Simulation summary

## VCr2Mn(110) surface (space group F-43m), 10.0 Å thick film
WC results
remark: doubtful: the run may have ended in a false, metastable or unconverged electronic or spin state
net magnetic moment μ: 0.62 Bohr magnetons per atom

## PdCu4(010) surface (space group C2/m), 3.7 Å thick film
LDA results
remark: doubtful: it includes the strain energy of another functional's geometry
surface energy: 1.99 J/m^2

## Y4Co2NiGa (space group Pmm2)
PBEsol results
formation energy: -0.34 eV atom⁻¹

## Fr2RbNbTe4(100) surface (space group I-42m), 9.2 Å thick film
r²SCAN results
remark: doubtful: the cells may differ in a second way, such as a distortion that only some of them made, so their differences needn't come from the stated change
surface energy: 0.13 J/m^2

## CoPtCuAl5(110) surface (space group P4mm), 8.0 Å thick film
HSE06 results
remark: doubtful
work function: 4.72 eV

## YAgSe2 (space group P-3m1)
optB88-vdW results
remark: doubtful: it includes the strain energy of another functional's geometry
formation energy: -1.32 eV atom⁻¹

## ordered BaMg0.75Cd0.25 (space group Im-3m)
HSE06 results
computed band-gap energy: 0.00 eV

## Fe3Pt2Ni(110) surface (space group P4/mmm), 11.2 Å thick film
HISS results
net magnetic moment μ: 1.93 Bohr magnetons per atom

## HfW3C4 (space group C2/m), (010) surface, 6.2 Å film
HSE06 results
N(E) within ~0.2 eV of E_F: 0.359 states/eV per atom

## α-Co(0001) surface (space group P63/mmc), 13.9 Å thick film
EAM (force field) results
surface energy: 2.31 J/m^2
experiment: Co (β (HCP), P63/mmc): mean surface energy 2.1 J/m²

## LaFeSi2 (space group Cmcm), (001) surface, 6.0 Å film
PBEsol results
work function: 3.60 eV

## SrYSb (space group I4/mmm)
GAM results
elastic constant C33: 59.52 GPa
elastic constant C44: 18.74 GPa
Poisson's ratio (Hill): 0.252

## vysotskite (PdS) (space group P42/m), Sb substituting for Pd (site 2 of 3), 12.5% Sb
MVS results
computed ε(lowest unoccupied) − ε(highest occupied): 0.000 eV

## Mg3RuRh2Sn3 (space group P-62m), neutral Sn-on-Mg antisite, 27-atom cell
r²SCAN results
average nearest-neighbor outward relaxation at the defect site: 0.007 Å
maximum atomic displacement in the host lattice: 0.106 Å

## Na3LiWO5(110) surface (space group P-1), 8.7 Å thick film
HSE06 results
electron affinity (EA): 0.93 eV

## Pb4SnS4Se (space group I4mm)
HSE06 results
a-axis lattice constant: 4.237 Å
unit-cell parameter c: 30.23 Å
crystal density: 7.066 g/cm^3
mean nearest-neighbour distance: 2.834 Å
mean bond length at the Se site for 6-fold coordination: 3.049 Å

## CaAu2GeS2Se2 (space group C2), Ga_{Ge}, 1/4 substitution
r2SCAN+D3(BJ) results
a-axis lattice constant: 10.37 Å
unit-cell edge length b: 7.096 Å
unit-cell parameter c: 6.572 Å
average distance from the impurity site to the 4 nearest atoms: 2.354 Å
relative variation of the volume per atom: -2.998 %

## Li2TlAsSe2S2 (space group Fmm2)
SCAN0 results
mean atomic volume: 23.8 Å³ per atom

## Ir2ZnAl (space group P4/mmm), Ag_{Ir}, 1/16 substitution
rev-vdW-DF2 results
N(E) within ~0.4 eV of E_F: 0.261 states/eV per atom

## Cu2ZrF8(101) surface (space group I422), 14.1 Å thick film
PBEsol results
surface energy: 0.42 J/m^2

## ordered CaNi2P0.5As1.5 (space group C222), Sn_{As} (4-fold site), 1/9 substitution
HSE06 results
N(E) within ~0.4 eV of E_F: 0.408 states/eV per atom

## Ni3Pt (space group P63/mmc)
HSE12s results
remark: doubtful: the cell isn't fully relaxed
net magnetic moment μ: 0.78 Bohr magnetons per atom
experiment: Ni0.75Pt0.25 (alloy): saturation moment per atom 0.44 μB

## Ta8Ag (space group I4/mmm)
r2SCAN+SOC results
N(E) within ~0.2 eV of E_F: 0.828 states/eV per atom

## La2Zr3Zn2, thin (11-20)-oriented layer, approximately 8 Å thick, indexed in the unit cell of the ordered structure
HSE12s results
remark: doubtful: this k-mesh is coarse for a metal
work function: 3.39 eV

## η-Mn3N2 (space group I4/mmm), (110) surface, 4.0 Å film
HSEsol results
remark: not the ground state
net magnetic moment μ: 2.60 Bohr magnetons per atom

## Sr2MgAu3Ga4 (space group P-4m2), neutral V_{Au} (5-fold site), 30-atom cell, chemical potentials of the pure elements
PET-MAD-S 1.6 (machine-learned potential) results
ΔE_f: 1.56 eV

## double perovskite Sr2CaMoO6, K_{Sr}, 1/8 substitution
HSE06 results
remark: doubtful
computed max. energy gap near E_F: 2.164 eV
experiment: undoped Sr2CaMoO6 (P21/c): optical gap 2.7 eV (at room temperature, from the onset of optical absorption)

## Nb2Co2GaBi (space group I-42d), neutral V_{Bi}, 24-atom supercell
optB88-vdW results
computed ε(lowest unoccupied) − ε(highest occupied): 0.000 eV

## TiNbW2Al12 (space group Pmmm), neutral V_{Al} (site 1 of 6), 32-atom supercell
HSE06 results
N(E) within ~0.4 eV of E_F: 0.170 states/eV per atom

## Mg4SnSb(101) surface (space group P4/mmm), 3.9 Å thick film
PET-OMat-S (machine-learned potential) results
surface energy: 0.41 J/m^2

## Sc3Pd2In3 (space group P-62m), (10-10) surface, 19.2 Å film
OFR2 results
remark: doubtful: it includes the strain energy of another functional's geometry
surface energy: 1.54 J/m^2

## BaAs2P (space group C2/m)
PBEsol results
computed band-gap energy: 0.17 eV